Simulation summary

Q: What does r2SCAN give for a sheet of indium telluride (InTe) in R3m, No. 160 (2-layer slab)?
A: The computed direct band gap is 1.405 eV.
Measurements on InTe (P63/mmc) find a band gap of 1.8 eV (film, 2 layers, scanning tunnelling spectroscopy).

Q: What does PBE give for a P substitutional on Se (next to 2 Mo and 1 W) in a sheet of W2MoS4Se2 (site fraction 1/6) (remark: doubtful)?
A: The work function is 5.8 eV.

Q: What does PBE give for alpha-cristobalite-like CO2 in P41212?
A: The cell volume per atom is 8 A^3/atom.
In the lab, CO2 (Pa-3) shows a volume of 14.82 Å³/atom (150 K, diffraction).

Task: estimate the SevenNet-0 (machine-learned potential) result for intermetallic AgCu2Sn in P21/m, No. 11.
Answer: cell volume per atom 16 A^3/atom

Task: estimate the PBE result for a sheet of copper telluride (CuTe).
Answer: N(E) within ~0.4 eV of EF 0.392 states/eV per atom

Task: estimate the SevenNet-0 (machine-learned potential) result for the (100) face of titanium molybdenum nitride (TiMo3N2) in Imm2, No. 44 (6.4 Å slab).
Answer: specific surface energy 1.8 J m⁻²

Q: What does PET-OMat-S (machine-learned potential) give for HgPBr in Cm, No. 8 (remark: doubtful: it includes the strain energy of another functional's geometry)?
A: The heat of formation is -0.1 eV/atom.

Q: What does r2SCAN give for a neutral Ba vacancy (site 2 of 2) in Ba3ZrTi2O9 in Cmm2 (30-atom cell) (remark: doubtful)?
A: The total magnetic moment per cell is 2 Bohr magnetons.

Task: estimate the LAK result for Se substituting for P in In2TeP in R-3m (1 in 7) (remark: doubtful: it includes the strain energy of another functional's geometry).
Answer: substitution energy -0.9 eV

Q: What does PBEsol give for the (11-20) surface of AuAg3 in R-3m (8.6 Å film) (remark: doubtful)?
A: The N(E) within ~0.2 eV of EF is 0.265 states/eV per atom.

Task: estimate the PBE result for the (10-10) face of hcp Cu (8.7 Å slab) (remark: doubtful: it includes the strain energy of another functional's geometry).
Answer: specific surface energy 1.7 J m⁻²
Measurements on Cu (fcc, Fm-3m) find a mean surface energy of 1.75 J/m².

Task: estimate the PBEsol result for a neutral Mg vacancy (site 2 of 2) in Mg3ZnO4 in C2/m (32-atom cell).
Answer: total magnetic moment per cell 1.966 Bohr magnetons and largest local spin magnetic moment μ_spin 0.172 Bohr magnetons

Task: estimate the PBEsol result for SnSi2Ge3 in P3m1.
Answer: Hill-averaged shear modulus GH 44.93 GPa, polycrystalline Young's modulus (Hill) 110.7 GPa, elastic stiffness constant C11 133.4 GPa, elastic stiffness constant C12 38.68 GPa, elastic stiffness constant C13 32.48 GPa and elastic stiffness constant C33 146.4 GPa

Task: estimate the PBEsol result for TiMo3N4 in P-6m2.
Answer: length of lattice vector a 2.827 Å and c lattice constant 11.23 Å

Q: What does LDA give for the (110) face of rutile HfO2 (6.8 Å slab)?
A: The mean nearest-neighbour (NN) spacing is 1.968 Å, the film thickness t from the outermost nuclear positions is 6.269 Å and the shortest interatomic distance is 1.898 Å.

Q: What does PBE+D3(BJ) give for a sheet of Bi2OS2 in P4/nmm, No. 129 (2-layer slab)?
A: The electron affinity χ is 4.4 eV.

Task: estimate the r2SCAN result for the (100) face of strontium palladium germanide (SrPd2Ge2) in I4/mmm, No. 139 (4.4 Å slab).
Answer: mean nearest-neighbour (NN) spacing 2.581 Å, film thickness t from the outermost nuclear positions 2.473 Å and shortest interatomic distance 2.473 Å

Q: What does rSCAN give for the (110) face of zinc-blende BP in F-43m, No. 216 (20.9 Å slab) (remark: doubtful: it includes the strain energy of another functional's geometry)?
A: The specific surface energy is 2.1 J m⁻².

Task: estimate the r2SCAN+D3(BJ) result for a Zn substitutional on Al in gallium aluminum oxide (GaAlO3) in R-3, No. 148 (25% Zn doping).
Answer: total magnetic moment per cell 1 Bohr magnetons and largest local spin magnetic moment μ_spin 0.146 Bohr magnetons

Task: estimate the LDA result for magnesium copper chloride (Mg3CuCl8) in P2/m, No. 10.
Answer: largest local spin magnetic moment μ_spin 0.501 Bohr magnetons

Task: estimate the PBE result for ordered Bi2Sn1.5Ge0.5O7 in R-3m, No. 166.
Answer: mass per unit volume 8.219 g/cm3, mean nearest-neighbour (NN) spacing 2.106 Å, length of lattice vector a 7.521 Å, c lattice constant 18.42 Å, average distance from Sn to its 6 nearest neighbors 2.095 Å and average distance from Ge to its 6 nearest neighbors 1.960 Å

Task: estimate the r2SCAN+rVV10 result for HfCoNiSi2 in P4/nmm.
Answer: N(E) within ~0.2 eV of EF 0.477 states/eV per atom

Task: estimate the HSE06 result for a Co substitutional on Fe in rhombohedral BiFeO3 (site fraction 1/6) (remark: doubtful).
Answer: computed widest band gap in the vicinity of the Fermi level 2.343 eV

Task: estimate the MACE-MPA-0 (machine-learned potential) result for Hf3SnSi2Ge2O16 in Pmm2, No. 25.
Answer: K0 213 GPa